Calculated properties

crystal, space group, method, volume [Å³ per atom], lab value
Ni2Mn3O8, P4332, r2SCAN+U, 10.3, -
ZrPdSb, "Pnma, orthorhombic", r2SCAN+rVV10, 19.5, volume 19.17 Å³/atom (diffraction)
Th2Po, "P4/nmm, tetragonal", r2SCAN+rVV10, 32.1, -
Li7Si2B2, "R-3m, rhombohedral", DFT-PBE, 12.8, -
iron phosphorus trisulfide, "C2/m, monoclinic", r2SCAN+rVV10, 19.4, volume 19.57 Å³/atom (diffraction)
Ag2BaGeS4, "I-42m, tetragonal", DFT-PBE, 24.2, volume 23.36 Å³/atom (diffraction)
lead(II) sulfide, "P21/m, monoclinic", DFT-r2SCAN, 57.6, "PbS (Fm-3m): volume 25.98 Å³/atom (200 K, diffraction)"
TlPbF6, Amm2, DFT-r2SCAN, 12.4, -
beryllium sulphate, "Cc, monoclinic", DFT-HSE06, 12.2, BeSO4 (I-4): volume 11.59 Å³/atom (diffraction)
PtAu, "R3m, rhombohedral", DFT-r2SCAN, 16.4, -
ordered Cs0.5Rb0.5TaO3, "C2/m, monoclinic", DFT-r2SCAN, 17.2, -
Dy2Ga7Ge5, "P1, triclinic", DFT-PBEsol, 22.1, -
TiTaH, "P2, monoclinic", DFT-r2SCAN, 12.6, -
Ba11VO13, "P4/mmm, tetragonal", r2SCAN+U, 19.6, -
GdMo4C4, "I4/m, tetragonal", DFT-r2SCAN, 12.7, -
SrCu2ThTe4, "C2/m, monoclinic", HSEsol, 29.7, -